Compound & Space group & Case & expt. & Method & Remark & Result \\
\hline
hexagonal GaPdSc & P$\bar{6}$m2, No. 187 & neutral vacancy on the Pd sublattice, 36-atom supercell & - & r²SCAN & - & density of states within about 0.4 eV of the Fermi energy 0.561 states/eV per atom \\
tetragonal CoTi$_{2}$Zn & P4/mmm, No. 123 & - & - & r2SCAN+rVV10 & - & density of states within about 0.4 eV of the Fermi energy 0.985 states/eV per atom \\
trigonal In$_{3}$Pd$_{2}$ & P$\bar{3}$m1, No. 164 & Nb on the Pd site, sublattice concentration 1/12 & - & HISS & - & density of states within about 0.4 eV of the Fermi energy 0.265 states/eV per atom \\
Sc3As2 & Pnma & neutral As vacancy (7-fold site), 40-atom cell & - & SG4 & - & density of states within about 0.4 eV of the Fermi energy 0.875 states/eV per atom \\
Cu8In3Sn & Cm & neutral N interstitial, 36-atom cell & - & BEEF-vdW & - & density of states within about 0.4 eV of the Fermi energy 0.264 states/eV per atom \\
Zr5Pb3Te & P63/mcm & - & - & SOGGA11 & - & density of states within about 0.4 eV of the Fermi energy 0.548 states/eV per atom \\
tetragonal Ti$_{2}$C (dititanium carbide) & I4$_{1}$/amd, No. 141 & Ge on the C site, sublattice concentration 1/8 & - & MGGAC & - & density of states within about 0.4 eV of the Fermi energy 0.562 states/eV per atom \\
Sr2Cu7AgAs4 & Cc & far pair & - & AM05 & - & density of states within about 0.4 eV of the Fermi energy 0.254 states/eV per atom \\
Pd3B & P6322 & - & - & WC & - & density of states within about 0.4 eV of the Fermi energy 0.374 states/eV per atom \\
Ti3MoN2 & C2/m & - & - & HSEsol & - & density of states within about 0.4 eV of the Fermi energy 0.377 states/eV per atom \\
L21 AlCo$_{2}$Ta & - & Si on the Al site, sublattice concentration 1/8 & - & r²SCAN & - & density of states within about 0.4 eV of the Fermi energy 0.180 states/eV per atom; near-E$_{F}$ spin polarization 98.68 %; total spin magnetic moment of the cell 17 μ_B; largest local spin magnetic moment μ$_{spin}$ 1.213 μ_B \\
CuAl2-type iron digermanide & - & - & ordered moment 1.2 μB (tetragonal Al2Cu type, for Fe) & MS1 & - & density of states within about 0.4 eV of the Fermi energy 0.374 states/eV per atom; near-E$_{F}$ spin polarization 4.21 %; largest local spin magnetic moment μ$_{spin}$ 1.492 μ_B \\
Ti3NiGe2Si2 & Pm & Mn substituting for Ni, 1 in 4 & - & GGA-PBEsol & - & density of states within about 0.4 eV of the Fermi energy 0.607 states/eV per atom; near-E$_{F}$ spin polarization -0.33 %; total spin magnetic moment of the cell 2.161 μ_B; largest local spin magnetic moment μ$_{spin}$ 2.198 μ_B \\
CaPt3PdB & P6/mmm & - & - & GGA-PBEsol & - & density of states within about 0.4 eV of the Fermi energy 0.465 states/eV per atom; Voigt–Reuss–Hill shear modulus 63.48 GPa; Young's modulus E in the Hill approximation 169.7 GPa; C11 261.0 GPa; C12 128.9 GPa; C13 117.8 GPa \\
Pd12AuIn3 & P4/mmm & Ge substituting for In (site 2 of 2), 1 in 6 & - & r2SCAN+SOC & - & density of states within about 0.4 eV of the Fermi energy 0.735 states/eV per atom \\
tetragonal B$_{2}$Ta$_{3}$ & P4/mbm, No. 127 & Sc on the Ta site (12-fold site), sublattice concentration 1/18 & - & BEEF-vdW & - & density of states within about 0.4 eV of the Fermi energy 0.351 states/eV per atom \\
trigonal Co$_{2}$NiPd & P3m1, No. 156 & Cu on the Pd site (next to 3 Co and 9 Pd), 25% Cu doping & - & GGA-PBEsol & doubtful: the average over energy may be far from the value at the Fermi level itself, and can even change the other way & density of states within about 0.4 eV of the Fermi energy 1.055 states/eV per atom \\
ZrNi4Ag & F-43m & Au substituting for Ag, 1 in 4 & - & AM05 & - & density of states within about 0.4 eV of the Fermi energy 0.781 states/eV per atom \\
trigonal RhZn$_{15}$ & P312, No. 149 & - & - & HSEsol & - & density of states within about 0.4 eV of the Fermi energy 0.196 states/eV per atom \\
tetragonal GaHf$_{4}$Pd & P4/mcc, No. 124 & - & - & r²SCAN & - & density of states within about 0.4 eV of the Fermi energy 0.958 states/eV per atom \\
orthorhombic Al$_{2}$Pd & Pnma, No. 62 & - & - & TM & - & density of states within about 0.4 eV of the Fermi energy 0.243 states/eV per atom \\
hexagonal ordered Nb$_{2}$CSi$_{0.5}$Ge$_{0.5}$ & P$\bar{6}$m2, No. 187 & O on the C site, sublattice concentration 1/8 & - & GGA-PBEsol & - & density of states within about 0.4 eV of the Fermi energy 0.412 states/eV per atom \\
hexagonal CoGeMn & P6$_{3}$/mmc, No. 194 & Ru on the Co site, sublattice concentration 1/12 & - & HSEsol & - & density of states within about 0.4 eV of the Fermi energy 0.279 states/eV per atom; near-E$_{F}$ spin polarization 1.84 %; total spin magnetic moment of the cell 53.28 μ_B; largest local spin magnetic moment μ$_{spin}$ 3.766 μ_B \\
Nb5MoC6 & P-62m & - & - & OFR2 & - & density of states within about 0.4 eV of the Fermi energy 0.725 states/eV per atom; excess enthalpy over a mechanical mixture of P$\bar{6}$m2 MoC and P$\bar{6}$m2 NbC 7.746 meV per atom \\
Sr2RhNi3Sb4 & P-4m2 & neutral Ni vacancy (5-fold site), 30-atom cell & - & r²SCAN & - & density of states within about 0.4 eV of the Fermi energy 0.585 states/eV per atom \\
rhombohedral Ag$_{5}$Sn & R32, No. 155 & - & - & rev-vdW-DF2 & - & density of states within about 0.4 eV of the Fermi energy 0.282 states/eV per atom \\
hexagonal AlNTi$_{2}$ & P6$_{3}$/mmc, No. 194 & Pt on the Al site, 12.5% Pt doping & - & r²SCAN & - & density of states within about 0.4 eV of the Fermi energy 0.425 states/eV per atom \\
rhombohedral CGe$_{4}$ & R$\bar{3}$m, No. 166 & - & - & GFN1-xTB (tight binding) & - & density of states within about 0.4 eV of the Fermi energy 0.125 states/eV per atom \\
trigonal CrMoN$_{5}$W$_{3}$ & P3m1, No. 156 & Ta on the W site (site 2 of 3), sublattice concentration 1/12 & - & r²SCAN & - & density of states within about 0.4 eV of the Fermi energy 0.620 states/eV per atom \\
Ti2MoBi & P4/mmm & - & - & r²SCAN & - & density of states within about 0.4 eV of the Fermi energy 0.669 states/eV per atom \\
quadruple perovskite Cu$_{3}$Fe$_{4}$O$_{12}$Y & Im$\bar{3}$, No. 204 & - & - & r2SCAN+rVV10 & doubtful & density of states within about 0.4 eV of the Fermi energy 0.228 states/eV per atom; near-E$_{F}$ spin polarization 29.12 %; largest local spin magnetic moment μ$_{spin}$ 3.440 μ_B \\
tetragonal In$_{2}$SbTi$_{5}$ & I4/mmm, No. 139 & neutral antisite Sb on the Ti sublattice (next to 4 In, 2 Sb and 6 Ti), 32-atom supercell & - & GAM & - & density of states within about 0.4 eV of the Fermi energy 0.880 states/eV per atom \\